r2SCAN0 run on PdSeO3 (P2_1/m, #11), -2.4% (001) biaxial strain, out-of-plane dimension fixed finished: theoretical band gap = 3.68 eV [expt.: PdSeO3 (P21/m): optical gap = 2.71 eV (nanostructure, 2 layers, UV-vis absorption)]
r2SCAN+D3(BJ) run on Bi3SbSe2Te4 (R3m, #160), -1.5% axial strain in the [1-100] direction finished: mean transverse strain = 0.517 %
PBEsol run on YSc2 (I4/mmm, #139) finished: density of states within about 0.2 eV of the Fermi level = 1.746 states/eV per atom, mean Fermi velocity = 2.523 10⁵ m/s, Drude plasma energy (mean over directions) = 3.678 eV, Drude plasma energy (in the basal plane) = 3.962 eV, Drude plasma energy (along c) = 3.032 eV, resistivity times mean free path, ρλ (mean over directions) = 10.71 10⁻¹⁶ Ω m²
r2SCAN run on InCr2 (I4/mmm, #139) finished: density of states within about 0.2 eV of the Fermi level = 0.781 states/eV per atom, mean Fermi velocity = 3.340 10⁵ m/s